Simulation summary

Crystal & Symmetry & System & experiment & Method & Result \\
\hline
lead diselenide (PbSe2) & I4/mcm & substitutional Lu impurity at the Pb site (Lu(Pb)), 25% Lu doping & - & HSE & theoretical largest energy gap near the Fermi level 0.682 eV; theoretical energy gap between occupied and unoccupied states 0.000 eV \\
Ag2Cu2TiS4 & I-42m & substitutional Al impurity at the Ti site (Al(Ti)), substitution level 1/4 & - & r²SCANh & theoretical largest energy gap near the Fermi level 2.048 eV; theoretical energy gap between occupied and unoccupied states 0.000 eV; maximum local spin moment 0.102 μ_B \\
stannite-type Cu2HgSnTe4 & - & - & - & B3LYP & theoretical largest energy gap near the Fermi level 0.551 eV; theoretical energy gap between occupied and unoccupied states 0.551 eV \\
Al2PAs & P3m1 & - & - & HSE & theoretical largest energy gap near the Fermi level 2.361 eV; theoretical energy gap between occupied and unoccupied states 2.361 eV \\
CuZn2AlS4 & I-42m & - & - & DFT-LDA & theoretical largest energy gap near the Fermi level 1.517 eV; theoretical energy gap between occupied and unoccupied states 1.517 eV \\
ilmenite zinc metastannate & - & substitutional vanadium impurity at the Zn site, 25% V doping & undoped ZnSnO3 (R-3): optical gap 3.7 eV (at an unstated temperature, by optical absorption) & HSE & theoretical largest energy gap near the Fermi level 3.074 eV; theoretical energy gap between occupied and unoccupied states 0.000 eV; M_tot per cell 2.998 μ_B; maximum local spin moment 2.622 μ_B \\
LiBaP & P-6m2 & substitutional Sc impurity at the Ba site (Sc(Ba)), substitution level 1/8 & - & HSE06+SOC & theoretical largest energy gap near the Fermi level 0.856 eV; M_tot per cell 1 μ_B; maximum local spin moment 0.454 μ_B; maximum absolute local orbital moment 0.735 μ_B \\
W2MoSe2Te4 & P-6m2 & - & - & r²SCAN0 & theoretical largest energy gap near the Fermi level 0.797 eV; theoretical energy gap between occupied and unoccupied states 0.797 eV \\
GaAl3P4 & Pmm2 & - & - & SCAN & theoretical largest energy gap near the Fermi level 1.920 eV; theoretical energy gap between occupied and unoccupied states 1.920 eV \\
Ba4SrTe5 & R-3m & Se substituting for Te (site 2 of 3), 1 in 20 & - & N12-SX & theoretical largest energy gap near the Fermi level 2.381 eV; theoretical energy gap between occupied and unoccupied states 2.381 eV \\
Al4P3As & Amm2 & - & - & DFT-LDA & theoretical largest energy gap near the Fermi level 1.251 eV; theoretical energy gap between occupied and unoccupied states 1.251 eV \\
In2Al5P2As5 & Cm & neutral Al vacancy (V(Al)) (site 1 of 5), supercell of 42 atoms & - & HSE & theoretical largest energy gap near the Fermi level 1.410 eV; theoretical energy gap between occupied and unoccupied states 0.000 eV \\
MgB4 & Pnma & - & - & HSE & theoretical largest energy gap near the Fermi level 0.697 eV; theoretical energy gap between occupied and unoccupied states 0.697 eV \\
TlMo2O2Cl7 & Pmmn & - & - & r²SCAN+rVV10 & theoretical largest energy gap near the Fermi level 1.210 eV; theoretical energy gap between occupied and unoccupied states 1.210 eV \\
Ca4SeTe3 & Cmmm & - & - & optB86b-vdW & theoretical largest energy gap near the Fermi level 1.540 eV; theoretical energy gap between occupied and unoccupied states 1.540 eV \\
GaAl4N5 & Cm & - & - & HSE & theoretical largest energy gap near the Fermi level 4.474 eV; theoretical energy gap between occupied and unoccupied states 4.474 eV \\